Zn6Sn (R-3m) (on the lattice of Ag6Sn) was studied in optB88-vdW, where its density of states N(E) averaged over approximately EF ± 0.2 eV equals 0.375 states/eV per atom.

MgLaYAl (F-43m) was studied in MACE-MPA-0 (machine-learned potential), where its atomic volume equals 27.0 Å³ per atom.

Within PBEsol, Al3B3N4As2 (P3m1, #156) is found to have an atomic volume of 10.8 Å³ per atom.

C6H8O5 (P2/c) (at 4 GPa) was studied in HSE06+D3, where its calculated bandgap equals 3.55 eV.

Hf4VMoN4 (Cm, #8) was studied in r²SCAN, where its density of states N(E) averaged over approximately EF ± 0.2 eV equals 0.388 states/eV per atom.

Within HISS+SOC, NiPtBi3 (P2_1/m, #11) (at 6 GPa) is found to have a density of states N(E) averaged over approximately EF ± 0.2 eV of 0.398 states/eV per atom.

Within LDA, CsH (Pm-3m) is found to have an average electronic part of the relative permittivity of 4.216, a direction-averaged n(0) of 2.053 and a ne − no of 0.000. Experiment gives CsH (Fm-3m) a refractive index of 1.28 (at 589 nm).

Within PBEsol, CoPt4 (R-3m) (spins parallel) is found to have an atomic volume of 14.3 Å³ per atom.

Within HSE06, Na2CoF2Cl2 (C2/m) (spins up-up-down-down) is found to have a calculated bandgap of 4.65 eV.

Within HISS, Ti6CrNi5 (Cmmm) is found to have a calculated bandgap of 0.00 eV.

Ca2LuAgTe4 (P2/m) was studied in r²SCAN, where its atomic volume equals 30.4 Å³ per atom.

Within rigid-ion Morse (force field), Zr3GeO8 (I-42m, #121) is found to have an atomic volume of 11.1 Å³ per atom. As measured, Zr3GeO8 (I-42m) has a volume of 10.91 Å³/atom (diffraction).

InSb (Cmcm) (+0.5% biaxial strain in the (010) plane) was studied in PBEsol, where its density of states N(E) averaged over approximately EF ± 0.4 eV equals 0.382 states/eV per atom, its strain energy per atom equals 0.409 meV/atom and its mean in-plane normal stress in the tension-positive convention equals 0.506 GPa.

Within PBEsol, Mn3Fe7Pt2Pd2 (P4mm, #99) (remark: not the ground state; doubtful: the cells may be in different spin or electronic states, so their differences needn't come from the stated change) is found to have an atomic volume of 12.6 Å³ per atom.

C4H12P10S8 (P-1) (at 2 GPa) was studied in PBEsol+D3(BJ), where its calculated bandgap equals 0.42 eV.

Within LDA, HgPbS2 (P-4m2) (remark: without LO-TO splitting) is found to have a top zone-centre optical mode of 275 cm-1.

CrIr3 (P6_3/mmc, #194) (+0.75% uniaxial strain along [0001]) was studied in PBEsol, where its strain energy per atom equals 1.382 meV/atom and its applied uniaxial stress (σ > 0 for tension) equals 4.304 GPa.

Within PET-OMAD-S (machine-learned potential), Cu5Zn4Ga (P4/mmm, #123) is found to have an elastic constant C11 of 115.4 GPa, an elastic constant C12 of 124.7 GPa, an elastic constant C13 of 115.1 GPa, an elastic constant C33 of 134.2 GPa and an elastic constant C44 of 77.38 GPa.

Within r²SCAN, CaSiP2O8 (C2/c, #15) (-3.6% uniaxial strain along [001]) is found to have a calculated bandgap of 6.61 eV.

C4H9N (P2_1/c, #14) was studied in rev-vdW-DF2, where its hole effective mass mh* harmonically averaged over directions equals 3.282 m_0.

Within MVS, La8Pt2Se2TeS3 (C2/m, #12) (-1.5% biaxial strain in the (100) plane) is found to have a density of states N(E) averaged over approximately EF ± 0.4 eV of 0.594 states/eV per atom.

GaAsO3 (R3m, #160) was studied in r2SCAN+D3(BJ), where its ε(0) equals 9.1.

Rh7Ni2 (P-31m, #162) was studied in r²SCAN, where its ΔEf equals 0.04 eV atom⁻¹.

Within HSE06, RuIn3 (P42/mnm) (+1.5% biaxial strain in the (110) plane) is found to have a calculated bandgap of 0.55 eV.

orthorhombic CHN was studied in HSE03, where its calculated lowest direct bandgap equals 8.282 eV and its hole effective mass mh* harmonically averaged over directions equals 2.903 m_0.

InNi4Ga3 (R-3m) (+4.5% uniaxial strain along [11-20], other dimensions held) was studied in r²SCAN, where its nearest-neighbor distance averaged over all atoms equals 2.468 angstrom, its shortest Ga–X distance (X in the first shell) equals 2.385 angstrom and its first-shell Ga bond distance (max.) equals 2.627 angstrom.

Within r²SCAN, NbWAu8 (P4/m, #83) (on the lattice of NbWPd8) is found to have a calculated bandgap of 0.00 eV.

Within PET-OMat-S (machine-learned potential), BaPdO3 (P6_3/mmc, #194) (remark: without LO-TO splitting) is found to have a top zone-centre optical mode of 569 cm-1.

Within r²SCAN, ScGe3 (Cmcm) is found to have an atomic volume of 18.5 Å³ per atom.

InScZnO4 (R3m) was studied in r²SCAN, where its calculated bandgap equals 2.28 eV.

Within r²SCAN, WCrSi3C5 (P3m1, #156) (on the lattice of WTiSi3C5) is found to have a density of states N(E) averaged over approximately EF ± 0.2 eV of 0.232 states/eV per atom, a spin polarization P close to the Fermi level of -2.32 % and a largest atomic spin magnetic moment of 2.325 Bohr magnetons.

Sn3SeTe2 (I4/mmm, #139) (at 4 GPa) was studied in r²SCAN, where its a-axis length equals 4.324 angstrom, its unit cell dimension c equals 18.30 angstrom, its D_calc equals 6.700 g cm⁻³, its nearest-neighbor distance averaged over all atoms equals 2.995 angstrom, its shortest Sn–X distance (X in the first shell) equals 2.930 angstrom and its first-shell Sn bond distance (max.) equals 3.131 angstrom.